Computed values

With SCAN, we obtain for Na₂PtC₆N₆ (P3̄1m) (+0.5% biaxial strain in the (0001) plane) (remark: doubtful) a directionally averaged hole effective mass (harmonic mean) of 3.916 m_0.
With r2SCAN+D3(BJ), we obtain for RuI₃ (P6₃/mcm) (+1.5% shear strain between [0001] and [1-100]) an average nearest-neighbor distance of 2.685 Å, a shortest Ru–neighbor distance in the first coordination shell of 2.685 Å and a longest Ru–X distance (X = first-shell neighbor) of 2.687 Å.
With HSE06, we obtain for CsLaSTe (R3m) a cell parameter a of 4.517 Å, a c of 25.57 Å, a volumetric mass density of 4.757 g/cm^3 and an average nearest-neighbor distance of 3.193 Å.
With HSE06+D3, we obtain for C₆H₁₄Cl₄CoN₂ (P2₁/c) a magnetization M of 0.11 μB per atom.
With HSE06, we obtain for In₃Ga₃Sb₅As (Pm) a mean atomic volume of 32.5 A^3/atom.
With MS1, we obtain for BaSrTiS4 (P21/m) a computed direct gap Eg,dir of 2.708 eV.
Calculations on CuSe (C2/m) with HSE06 (remark: doubtful: it includes the strain energy of another functional's geometry) yield an E_form of -0.12 eV per atom. Experimentally, CuSe (P63/mmc) has a formation enthalpy of -41 kJ/mol (298 K, thermochemical tables).
With HISS, we obtain for BaAg₂SiS₃Se (P2₁) (remark: doubtful: it includes the strain energy of another functional's geometry) an energy per atom referenced to the Cm atomic arrangement of -0.042 meV per atom.
Calculations on Sn2GeC5 (Imm2) with PBEsol yield a mean atomic volume of 13.6 A^3/atom.
Calculations on Sc₅As₄S (I4/mmm) with r2SCAN yield a mean atomic volume of 20.0 A^3/atom.
Calculations on Hf2Ir2Co2InSn (P-4m2) with PET-OMat-S (machine-learned potential) yield a min. optical phonon freq. at Γ (imag. as negative) of 81.62 cm^-1.
With r2SCAN, we obtain for Pt₅NiAs (P4/mmm) a magnetization M of 0.00 μB per atom.
With PBEsol, we obtain for PtPd₇ (Cmmm) (+3% uniaxial strain along [001]) a density of electronic states g(E) within roughly 0.2 eV on either side of the Fermi level of 2.070 states/eV per atom, an energy relative to the unstrained structure of 3.925 meV per atom and a tension-positive uniaxial stress of 3.230 GPa.
Calculations on MgPb₂S₂Se (I4mm) with r2SCAN yield a computed E_gap of 1.32 eV.
Calculations on Au₂CuIn (I4/mmm) with PBEsol yield a mean atomic volume of 16.6 A^3/atom.
With PBEsol, we obtain for ZrNbW₄Cr₂N₄ (I4mm) (+2.4% uniaxial strain along [001], other dimensions held) a density of electronic states g(E) within roughly 0.4 eV on either side of the Fermi level of 0.371 states/eV per atom and a tension-positive uniaxial stress of 11.83 GPa.
With PET-OMat-S (machine-learned potential), we obtain for Au₂CdGeS₄ (Pmn2₁) a bulk modulus K of 12 GPa.
Calculations on Au₂InBi (P4/mmm) (-2.25% uniaxial strain along [100], other dimensions held) with vdW-DF-C09 yield a density of electronic states g(E) within roughly 0.2 eV on either side of the Fermi level of 0.420 states/eV per atom and an avg. Fermi velocity vF of 10.18 10⁵ m/s.
With HSE06, we obtain for Ca₂CuInO₃S (P4/nmm) (on the lattice of Sr2CuInO3S) a computed E_gap of 1.29 eV.
Calculations on In₂TaPO₈ (Cmmm) (at 6 GPa) with HSE06 yield a cell parameter a of 6.460 Å, a cell length b of 6.642 Å, a c of 6.002 Å, a volumetric mass density of 7.344 g/cm^3, an average nearest-neighbor distance of 1.822 Å and an In-site bond length averaged over the 6 nearest neighbours of 2.116 Å.
With r2SCAN+D3(BJ), we obtain for AlBiO₃ (C2/m) (+2% biaxial strain in the (001) plane) (remark: doubtful) a directionally averaged hole effective mass (harmonic mean) of 2.428 m_0.
With r2SCAN+rVV10, we obtain for C₁₂H₃₆Br₂P₄Tc (I4̄2m) (at 1 GPa) a density of electronic states g(E) within roughly 0.4 eV on either side of the Fermi level of 0.051 states/eV per atom, a spin polarisation near the Fermi level of -99.18 % and a largest atomic spin magnetic moment of 0.817 Bohr magnetons.
Calculations on LiAgBa₂Te₂F₂ (P4̄m2) with PET-MAD-S 1.6 (machine-learned potential) yield a bulk modulus K of 41 GPa.
Calculations on Hf6ZrTiO2 (P4/mmm) with HSE06 yield an E_form of -1.04 eV per atom.
With DD-RSH-CAM, we obtain for ZnTlN₃O₆ (R3) a computed E_gap of 5.90 eV.
Calculations on IrP (Pnma) with PBEsol yield a mean atomic volume of 14.2 A^3/atom.
With PBEsol, we obtain for Ba₂CoNi₃P₈ (P4̄m2) a mean atomic volume of 17.1 A^3/atom.
Calculations on C₂₄H₁₅F₆O₈PS₈ (P1̄) with HSE06+D3 yield a cell parameter a of 7.207 Å, a cell length b of 10.20 Å, a c of 10.88 Å, a volumetric mass density of 1.926 g/cm^3 and an average nearest-neighbor distance of 1.312 Å. As measured, it has a = 7.248, b = 10.268, c = 10.859 Å (270 K, synchrotron X-ray diffraction, on the paper's own axes).
Calculations on BaCo₂Si (P6₃/mmc) (-1.2% biaxial strain in the (0001) plane) with PBEsol yield a cell parameter a of 3.978 Å, a volumetric mass density of 6.194 g/cm^3, an average nearest-neighbor distance of 2.485 Å, a shortest Co–neighbor distance in the first coordination shell of 2.309 Å, a longest Co–X distance (X = first-shell neighbor) of 2.347 Å and a lattice strain perpendicular to the (0001) planes of 0.453 %.
With r2SCAN+SOC, we obtain for Cd₂HgSeTe₂ (Imm2) an E_form of -0.33 eV per atom.
With r2SCAN, we obtain for Au₃BiO₆ (Cmmm) (on the lattice of Cu3BiO6) an average nearest-neighbor distance of 1.949 Å and an average first-shell bond length around the Au site of 1.992 Å.
With PBEsol, we obtain for C7H8O2Se (P-1) (remark: doubtful: it includes the strain energy of another functional's geometry) an E_form of -0.18 eV per atom.